Computed values

open-framework silicon (Si24), under 8 GPa pressure | HSE06@PBE | computed smallest direct gap 0.971 eV [experimental value: Si (Cmcm) at ambient pressure: smallest direct gap = 1.51 eV (single crystal, optical absorption)]
zinc-blende GaN (F-43m) | B3PW91 | computed smallest direct gap 2.990 eV [experimental value: band gap = 3.3 eV (zincblende, 0 K)]
InAlO3 (R-3c), on the lattice of YAlO3 | DFT-HSE06 | computed smallest direct gap 3.502 eV
InGa2AlO6 (Cm), +2% uniaxial strain along [010] | DFT (LDA) | computed smallest direct gap 2.120 eV
Bi1 Li1 O2 (P4mm, tetragonal), biaxially strained by +1.5% in the (100) plane | r2SCAN+D4 | computed smallest direct gap 1.991 eV
Li1 Na1 O6 Ta2 (R32, rhombohedral), [1-100] axis strained by +4.5%, remaining dimensions unchanged | DFT-PBE | computed smallest direct gap 2.804 eV
ZrO2 (P42/nmc), -2.4% biaxial strain in the (001) plane | GW (G0W0@PBE) | computed smallest direct gap 5.887 eV [experimental value: ZrO2 (tetragonal, P42/nmc): smallest direct gap = 5.87 eV (film, nanostructure, 5 nm layers in Al2O3 nanolaminate, Al2O3 absorption subtracted, optical transmission and reflection)]
tin diselenide (SnSe2), two-dimensional structure, in the SnS2 lattice | DFT-HSE06 | computed smallest direct gap 1.742 eV
Ga4Al2P3As3 (Cm), +1% uniaxial strain along [010] | PBE+D3(BJ) | computed smallest direct gap 0.967 eV
Al1 Ga6 O12 Sc1 (P1, triclinic), +1.5% biaxial strain parallel to (001), zero out-of-plane strain | DFT-HSE06 | computed smallest direct gap 4.136 eV
Ag1 Li5 O2 S1 (P4/mmm, tetragonal), uniaxially strained by +1.5% along [100] | DFT-r2SCAN | computed smallest direct gap 2.840 eV
Ru2GeSi (P21), -1.6% uniaxial strain along [010] | GW (G0W0@PBE) (remark: doubtful: the step to a band edge, which was taken from another method's bands, may not hold here) | computed smallest direct gap 0.450 eV [experimental value: unstrained RuSi0.5Ge0.5 (alloy, P213): band gap = 0.2 eV (electrical transport)]
Hf1 O6 Pb2 Ti1 (P4mm, tetragonal) | GW (G0W0@PBE) | computed smallest direct gap 3.592 eV
K2GeF6 (P-3m1) | HSE06@PBE | computed smallest direct gap 8.478 eV
silica (SiO2) (C2/c, monoclinic), +1.6% biaxial strain parallel to (010), zero out-of-plane strain | DFT-PBE | computed smallest direct gap 5.452 eV [experimental value: unstrained SiO2 (P42/mnm): optical gap = 8.75 eV (single crystal, 290 K, optical absorption threshold)]
Ga1 In1 S3 (R3c, rhombohedral) | LAK | computed smallest direct gap 1.252 eV [experimental value: Ga1 In1 S3 (P61): band gap = 2.73 eV (imaging spectroscopic ellipsometry)]
Pt1 Se4 Sn1, two-dimensional structure, -1.2% in-plane biaxial strain | rev-vdW-DF2 | computed smallest direct gap 1.215 eV
Ge2 S5 Sb2 (P-3m1, trigonal) | r2SCAN+rVV10 | computed smallest direct gap 0.489 eV
SnGe3O8 (Immm), +2.4% uniaxial strain along [010], other dimensions held | DFT-PBEsol | computed smallest direct gap 0.933 eV
Al1 In1 N2 (Pmma, orthorhombic) | r2SCAN+rVV10 | computed smallest direct gap 0.969 eV [experimental value: Al0.5In0.5N (alloy, wurtzite, P63mc): optical gap = 2.56 eV (film, sputtered on sapphire, degenerate n-type 10^20-10^21 cm-3, Burstein-Moss shifted)]
Ge1 O4 Si1 (P2_12_12, orthorhombic), biaxially strained by +2.4% in the (100) plane | HSE06@PBE | computed smallest direct gap 4.505 eV
Ge1 Si1 (R-3m, rhombohedral) | GW (G0W0@PBE) | computed smallest direct gap 1.542 eV
Bi1 Sb3 Se2 Te4 (Pm, monoclinic) | r2SCAN+rVV10 (remark: doubtful: the gap is so narrow that the bands may be crossed or inverted) | computed smallest direct gap 0.069 eV
Ge1 O8 Si2 Sn1 (Pmmm, orthorhombic), [010] axis strained by +1.5%, remaining dimensions unchanged | DFT-PBEsol | computed smallest direct gap 2.115 eV
Se (P21/c), -1.5% biaxial strain in the (001) plane, other dimensions held | HSE06@PBE | computed smallest direct gap 1.909 eV [experimental value: unstrained Se (β, P21/c): band gap = 1.74 eV]
H1 In1 O2 (Pmn2_1, orthorhombic), biaxially strained by -1.2% in the (001) plane | r2SCAN+D4 | computed smallest direct gap 2.740 eV [experimental value: H1 In1 O2 (Pmn21): optical gap = 3.7 eV (at an unstated temperature, by diffuse reflectance, on a powder)]
Ga1 In1 O6 Y2 (P-6m2, hexagonal), uniaxially strained by +2% along [1-100] | DFT-r2SCAN | computed smallest direct gap 3.156 eV
F2 Fe1 O2 Sb1 (C2/c, monoclinic), under 4 GPa pressure | DFT-r2SCAN (remark: doubtful) | computed smallest direct gap 1.137 eV
Ga1 Ge1 H1 Sr1 (P3m1, trigonal) | DFT-PBE | computed smallest direct gap 0.397 eV
monoclinic hafnium oxide (P2_1/c, monoclinic) | DFT-PBE | computed smallest direct gap 4.277 eV [experimental value: smallest direct gap = 5.61 eV (monoclinic, powder, 300 K, diffuse reflectance)]
tin dioxide (SnO2) (P6_222, hexagonal) | DFT-r2SCAN | computed smallest direct gap 2.507 eV [experimental value: SnO2 (P42/mnm): band gap = 3.5 eV (approximate)]
Si7 Sn1 (P-43m, cubic), uniaxially strained by +1.5% along [110] | DFT (LDA) (remark: doubtful: the gap is so narrow that the bands may be crossed or inverted) | computed smallest direct gap 0.095 eV